First-principles data

Within G0W0 from r2SCAN, KTbSe4 (P4/nbm) (remark: 4f levels left out) is found to have a calculated G0W0 band gap of 1.76 eV. When it is measured, the band gap is 1.65 eV (UV-vis reflectance).
K2Zn3SnP4 (Cm) was studied in the study of doping limits (r2SCAN+rVV10, against HSE06's band edges), where its n-type doping limit (E_CBM − EF) equals 0.00 eV and its p-type dopability limit above the valence band edge equals -0.08 eV.
Within r²SCAN, Zr2V2FeCo (C2/m) is found to have a maximum atomic magnetic moment μ_max of 1.94 μ_B, a net magnetization of 0.00 T, an absolute spin polarisation at the Fermi level of 0.00 % and an energy change from FM to the most stable non-FM ordering of -21 meV per magnetic atom.
Within r²SCAN, Na3PtIn3O8 (C2/m) is found to have a ρ of 6.33 g cm⁻³, a signed distance to the hull of all other phases (positive above) of 68 meV atom⁻¹ and an E_coh of 4.18 eV per atom.